{"compound": "L12 Ni3Fe", "space_group": "Pm-3m, #221", "method": "DFT (PBE)", "V/N [A^3/atom]": 11, "experimental value": "volume 11.14 Å³/atom (diffraction)"}